Calculations on TiAu$_4$ (I4/m) (-2% biaxial strain parallel to (001)) with DFT-PBEsol yield a mean atomic volume of 16 Å³/atom.
With r2SCAN+rVV10, we obtain for PdB$_2$F$_8$ (C2/m) (remark: doubtful: it relaxed to a cell whose proportions differ from the given one's by over 8%) a mean atomic volume of 11 Å³/atom.
Calculations on Co$_3$GaAl$_2$ (I4/mmm) (56% unlike-species pairs, I4/mmm ordering) with N12 yield a mean atomic volume of 11 Å³/atom.
With SevenNet-l3i5 (machine-learned potential), we obtain for TiCoCu (I4mm) (under 2.5 GPa) a mean atomic volume of 12 Å³/atom.
Calculations on BaYLiSe3 (P21/m) with DFT-r2SCAN yield a mean atomic volume of 28 Å³/atom.
Calculations on MoSiO$_2$ (P3m1) with rev-vdW-DF2 yield a mean atomic volume of 12 Å³/atom.
With MACE-MPA-0 (machine-learned potential), we obtain for Na$_4$Li$_4$HfTiO$_8$ (P$\bar{1}$) a mean atomic volume of 12 Å³/atom.
With MACE-MPA-0 (machine-learned potential), we obtain for V9MoW (Cm) (at 1.5 GPa) a mean atomic volume of 14 Å³/atom.
Calculations on Ag$_5$FCl$_4$ (I4/mmm) (+2.4% biaxial strain parallel to (001)) with PET-OMAD-S (machine-learned potential) yield a mean atomic volume of 21 Å³/atom.
With DFT-r2SCAN, we obtain for Sn$_3$P$_4$ (P$\bar{4}$3m) (+1.6% biaxial strain parallel to (111)) a mean atomic volume of 26 Å³/atom.
With DFT-HSE06, we obtain for delafossite CuGaO$_2$ (R$\bar{3}$m) (uniaxially strained by -0.75% along [11$\bar{2}$0]) a mean atomic volume of 11 Å³/atom. Experiment gives unstrained CuGaO2 (R-3m) a volume of 11.32 Å³/atom (diffraction).
Calculations on NbW$_3$C$_4$ (Fmm2) with DFT-r2SCAN yield a mean atomic volume of 11 Å³/atom.
Calculations on Mn$_2$PdAl$_3$ (P4/mmm) ((100)-layered antiferromagnetic order) with DFT-PBEsol yield a mean atomic volume of 13 Å³/atom.
With DFT-PBEsol, we obtain for PtHgF6 (R-3) (-1.6% uniaxial strain along [0001]) a mean atomic volume of 14 Å³/atom.
Calculations on Nb2WSe6 (C2/m) with HSE06+D3(BJ) yield a mean atomic volume of 20 Å³/atom.
With r2SCAN+D3(BJ), we obtain for Mo3S2Se4 (Cm) (+0.75% biaxial strain in the (001) plane) a mean atomic volume of 20 Å³/atom.